We ran r²SCAN on HfTiNbN3 (I4mm) and found that its formation energy is -1.72 eV/atom.

We ran GGA-PBE on α-molybdenum diboride and found that its volume is 8.8 Å³/atom. In the lab, it shows a volume of 8.36 Å³/atom (diffraction).

When InGaPSb (P4mm) (at the lattice parameters of InGaAsSb) is calculated with optB88-vdW, the density of states within about 0.2 eV of the Fermi level is 0.416 states/eV per atom and the mean Fermi velocity is 7.084 10⁵ m/s.

When C54 titanium disilicide (at a pressure of 4 GPa) is calculated with GGA-PBE, the volume is 13.8 Å³/atom. Measurements on TiSi2 (Fddd) at ambient pressure find a volume of 14.14 Å³/atom (diffraction).

We ran GGA-PBEsol on GeSiC2 (P-4m2) (-1% uniaxial strain along [001]) and found that its elastic constant C13 is 134.7 GPa, its elastic constant C33 is 345.8 GPa, its elastic constant C44 is 215.9 GPa, its energy relative to the unstrained cell is 1.019 meV/atom, its uniaxial stress, positive in tension is -2.781 GPa and its Poisson's ratio (Hill average) is 0.182.

When marcasite-type FeSe2 (Pnnm) is calculated with GGA-PBE, the theoretical band gap is 0.36 eV. Experiment gives it a band gap of 0.9 eV.

When RuCu (P-6m2) is calculated with GGA-PBEsol (remark: without LO-TO splitting), the highest zone-center phonon frequency is 263 cm-1.

When wurtzite magnesium selenide (P63mc) is calculated with GGA-PBEsol, the volume is 26.1 Å³/atom.

When ScYGaN3 (P3m1) is calculated with GGA-PBEsol, the formation energy is -1.30 eV/atom.

When rhombohedral germanium(II) telluride is calculated with r²SCAN, the lattice constant a is 4.187 Å, the lattice constant c is 11.04 Å, the density is 5.954 g/cm³, the mean distance to the nearest neighbour is 2.815 Å, the shortest distance from Te to its first shell of neighbours is 2.815 Å and the longest distance from Te to its first shell of neighbours is 3.294 Å. In the lab, it shows a = 4.163 Å (powder X-ray diffraction) and a density of 6.14 g/cm³.

When AlAs (aluminium arsenide) is calculated with GFN1-xTB (tight binding) (remark: without LO-TO splitting), the highest zone-center phonon frequency is 338 cm-1. Experimentally, it has a highest zone-centre phonon of 363 cm⁻¹ (zinc blende, Raman).

We ran rev-vdW-DF2 on Tc (technetium) (Fm-3m) and found that its density of states within about 0.2 eV of the Fermi level is 1.108 states/eV per atom, its mean Fermi velocity is 6.934 10⁵ m/s, its shear modulus (Hill average) is 143.7 GPa, its Young's modulus (Hill average) is 373.3 GPa, its elastic constant C11 is 451.7 GPa and its elastic constant C12 is 238.0 GPa. Experiment gives Tc (hcp, P63/mmc) a shear modulus of 123 GPa (polycrystal, 298 K) and a Young's modulus of 322 GPa (polycrystal, 298 K).

When GaBP2 (P-4m2) is calculated with PET-OMAD-S (machine-learned potential), the bulk modulus is 115 GPa.

When BeZnSeTe (R3m) (-2% biaxial strain in the (0001) plane) is calculated with DFT-LDA, the energy relative to the unstrained cell is 8.215 meV/atom and the mean in-plane stress, positive in tension is -3.138 GPa.

When D022 tantalum trialuminide (I4/mmm) is calculated with r²SCAN, the lowest optical phonon at the zone centre (negative if imaginary) is 164.7 cm⁻¹.

When ThCr2Si2-type LaIr2Si2 is calculated with WC, the density of states within about 0.2 eV of the Fermi level is 0.394 states/eV per atom.

We ran MACE-MPA-0 (machine-learned potential) on Tl3TaSe4 (thallium tantalum selenide) (I-43m) and found that its volume is 31.2 Å³/atom.

We ran PET-OMAD-S (machine-learned potential) on HgZn2S3 (P3m1) (remark: without LO-TO splitting) and found that its highest zone-center phonon frequency is 332 cm-1.

We ran GGA-PBE on Nb2C (niobium hemicarbide) (P-3m1) and found that its density of states within about 0.2 eV of the Fermi level is 0.453 states/eV per atom and its mean Fermi velocity is 2.981 10⁵ m/s.

When B1 calcium monoselenide (at a pressure of 2 GPa) is calculated with PBEsol+D3, the volume is 24.1 Å³/atom.

When SrAlSiH (P3m1) ((0001) in-plane biaxial strain of -2.25%, no out-of-plane cell relaxation) is calculated with PBEsol+D3(BJ), the energy relative to the unstrained cell is 12.68 meV/atom and the mean in-plane stress, positive in tension is -5.333 GPa.

We ran GGA-PBEsol on Rh (elemental rhodium) and found that its bulk modulus is 297 GPa. Experiment gives it a bulk modulus of 270.4 GPa (measurement temperature between 1 and 300 K).

When Zn2SSe (P-4m2) (+3% biaxial strain in the (001) plane) is calculated with PBE0@PBE, the theoretical band gap is 3.30 eV.

We ran PET-OMAD-S (machine-learned potential) on Ta2ZrC3 (I4/mmm) and found that its bulk modulus is 275 GPa.